tetragonal ScInN₂ (scandium indium nitride) [P4/mmm] by DFT-LDA (remark: doubtful) => m_e* 0.23 m₀
B2NP [P-4m2] by DFT (PBEsol) (remark: doubtful) => m_e* 0.31 m₀
orthorhombic indium monoiodide [Cmcm], P = 1 GPa by GLLB-SC => m_e* 0.20 m₀
hexagonal KAs₄O₆Br [P6/mmm] by MS2 => m_e* 0.38 m₀
half-Heusler TiNiGe [F4̄3m], P = 6 GPa by DFT (PBEsol) => m_e* 0.85 m₀
CuAu-ordered InGaP2 [P-4m2] by mBJ => m_e* 0.16 m₀ [experiment: InGaP2 (alloy, F-43m): electron mass = 0.092 m_e (film, optically detected cyclotron resonance)]
rhombohedral GaAlO₃ (gallium aluminum oxide) [R3m], biaxially strained by -1% in the (0001) plane by PBE+D3(BJ) => m_e* 0.32 m₀
antifluorite dipotassium telluride by rSCAN => m_e* 0.31 m₀
griceite (lithium fluoride), under uniaxial strain of +0.5% in the [001] direction by r2SCAN meta-GGA => m_e* 0.88 m₀
rhombohedral InAlN₂ (indium aluminum nitride) [R3̄m], [11̄00]–[0001] shear strain: +3.38% by LDA (VWN) => m_e* 0.32 m₀
LiZnP [F-43m], at 8 GPa by DFT (PBEsol) => m_e* 0.31 m₀
AlBN2 [P-4m2], -2% biaxial strain in the (110) plane by DFT (PBEsol) => m_e* 0.43 m₀
ZnSiN2 [R3m], +1.5% biaxial strain in the (0001) plane, other dimensions held by r2SCAN+D4 => m_e* 0.24 m₀
beta-carborundum, biaxially strained by +3% in the (110) plane by DFT (PBEsol) => m_e* 0.29 m₀ [experiment: unstrained SiC (zincblende, F-43m): electron mass = 0.31 m_e]
fluorite CdF2 [Fm-3m], at 6 GPa by r2SCAN meta-GGA => m_e* 0.40 m₀ [experiment: CdF2 (Fm-3m) at ambient pressure: electron mass = 0.4 m_e]
cubic thallous chloride [Fm3̄m] by DFT (PBE) => m_e* 0.35 m₀ [experiment: TlCl (phase not stated): electron mass = 0.551 m_e (polaron mass, at 5 K or lower, cyclotron resonance)]